Calculated properties

| Formula | Symmetry | System | lab value | Functional | Result |
|---|---|---|---|---|---|
| CaB₂S₄ | Cc, monoclinic | neutral sulfur vacancy defect (site 4 of 4), 42-atom simulation cell | - | PBEsol | calculated widest band gap in the vicinity of the Fermi level 1.989 eV; calculated energy gap between occupied and unoccupied states 1.989 eV |
| Ag₂HgSnSSe₃ | Cm, monoclinic | substitutional cadmium impurity at the mercury site, 1/4 substitution | - | LC-ωPBE | calculated widest band gap in the vicinity of the Fermi level 5.032 eV; calculated energy gap between occupied and unoccupied states 5.032 eV |
| Bi₄CN₃₅ | P1, triclinic | - | - | rVV10 | calculated widest band gap in the vicinity of the Fermi level 1.378 eV; calculated energy gap between occupied and unoccupied states 0.500 eV |
| monoclinic LaNbO₄ | - | substitutional cadmium impurity at the niobium site, 1/4 substitution | undoped LaNbO4 (monoclinic fergusonite, C2/c): band gap = 4.35 eV (powder, UV-vis diffuse reflectance) | HSE06 | calculated widest band gap in the vicinity of the Fermi level 2.644 eV; calculated energy gap between occupied and unoccupied states 0.297 eV; net spin magnetisation per cell 3 Bohr magnetons; maximum spin magnetic moment on a single atom 0.659 Bohr magnetons |